DFT results

Calculations on the (001) surface of Ca3In2As4 (space group Pnnm) (8.7 Å film) with HSE06@PBE yield an ionisation energy of 4.35 eV.
With PBE0@PBE, we obtain for a 2D sheet of α-germanium monoselenide (space group Pnma) (2 layers) an ionisation energy of 5.14 eV. Measurements on GeSe (orthorhombic (GeS-type, Pnma)) find an ionisation energy of 5.47 eV (photoemission).
With HSE06@PBE, we obtain for a 2D sheet of SnZrHfSe6 an ionisation energy of 6.18 eV.
Calculations on a sheet of 3R-MoTe2 (space group R3m) (3 layers) with PBE0@PBE (remark: doubtful) yield an ionisation energy of 5.25 eV. When MoTe2 (P63/mmc) is measured, the ionisation energy is 4.9 eV ((0001) face, photoemission).
Calculations on a sheet of 1T-HfS2 (space group P-3m1) (2 layers) with HSE06 yield an ionisation energy of 6.89 eV.
Calculations on the (110) surface of rock-salt PbSe (space group Fm-3m) (8.8 Å film) with r²SCAN+rVV10 yield an ionisation energy of 4.81 eV.
With PBEsol, we obtain for the (110) facet of copper aluminum telluride (CuAlTe2) (space group I-42d) (6.4 Å film) an ionisation energy of 5.11 eV.
With LDA, we obtain for a 2D sheet of ZrGeTe4 (space group Cmc21) (1 layer) an ionisation energy of 4.86 eV.
With LDA, we obtain for a 2D sheet of Bi2Te2S (space group R-3m) (1 layer) an ionisation energy of 5.58 eV.
With HSEsol, we obtain for the (11-20) facet of CuPt-type GaInAs2 (10.6 Å film) an ionisation energy of 5.29 eV.
Calculations on the (100) facet of AlGaN2 (space group Pmn21) (9.5 Å film) with HSE06@PBE yield an ionisation energy of 6.76 eV.
Calculations on a 2D sheet of indium monoselenide (InSe) (space group R3m) (1 layer) with optB88-vdW yield an ionisation energy of 6.13 eV.